DFT results

- PtMn in P4/mmm, +0.8% uniaxial strain along [001]: GGA-PBEsol (remark: doubtful: the run may have ended in a false, metastable or unconverged electronic or spin state) DOS within ~0.4 eV of E_F 0.634 states/eV per atom, maximum zone-centre vibrational frequency of the computational cell 233.4 cm⁻¹, maximum atom-resolved spin moment 3.496 μ_B [expt.: unstrained PtMn (P4/mmm): ordered moment = 4.3 μB (powder, for Mn, 295 K, neutron diffraction)]
- rhombohedral ZrGe5N8 in R-3m: GGA-PBEsol (remark: without LO-TO splitting) highest phonon wavenumber at q = 0 (without LO–TO splitting) 829 cm⁻¹
- trigonal Na3HF2 in P-3m1: MS0 (remark: doubtful) hole effective mass (harmonic mean over directions) 1.964 m_0
- tetragonal Ir2WTiY in I-4m2: GGA-PBEsol bulk elastic modulus 187 GPa
- tetragonal ordered BeSe0.25S0.75 in I4mm: rVV10 hole effective mass (harmonic mean over directions) 2.558 m_0, G_Hill 23.16 GPa, VRH-averaged elastic modulus E 56.11 GPa, maximum zone-centre vibrational frequency of the computational cell 658.0 cm⁻¹, mixing enthalpy with respect to P4/nmm BeSe and P4/nmm BeS 3.454 meV/atom, VRH Poisson's ratio 0.211
- rhombohedral ordered Sn0.4Ge0.6Se0.4Te0.6 in R3m: HSE06 calculated E_g^dir 0.771 eV
- rhombohedral SiP in R-3m: LAK calculated band-gap energy 0.98 eV [expt.: SiP (Cmc21): band gap = 1.71 eV]
- CrRh2Sn in I4/mmm: LDA DOS within ~0.4 eV of E_F 0.691 states/eV per atom, maximum atom-resolved spin moment 2.625 μ_B
- orthorhombic CuPdRhHf in Pmmm: r²SCAN volume 14.8 A^3/atom
- monoclinic HfCd2O4 in C2/m: GGA-PBEsol lowest ω_opt(Γ) (< 0 if imaginary) 52.65 cm⁻¹, one-third of the trace of the high-frequency dielectric tensor 5.146, long-wavelength index of refraction (isotropic average) 2.268
- orthorhombic V2CN in Amm2: r²SCAN intrinsic resistivity at 300 K 56.3 μΩ-cm
- cubic ZnAuYLa in F-43m: GGA-PBEsol (remark: without LO-TO splitting) highest phonon wavenumber at q = 0 (without LO–TO splitting) 130 cm⁻¹